DFT results

NbMoSe2S2 [P-6m2] by GFN1-xTB (tight binding) → V/N 17.8 Å3/atom
Li3NbS4 [P-43m] by DFT-PBE → V/N 28.4 Å3/atom
Ru [Fm$\bar{3}$m, no. 225] by rSCAN → V/N 13.6 Å3/atom; vs observed: Ru (P63/mmc): volume = 13.57 Å³/atom (diffraction)
Cs$_{2}$Te$_{3}$ [Cmc2$_{1}$, no. 36] by DFT-r2SCAN → V/N 47.1 Å3/atom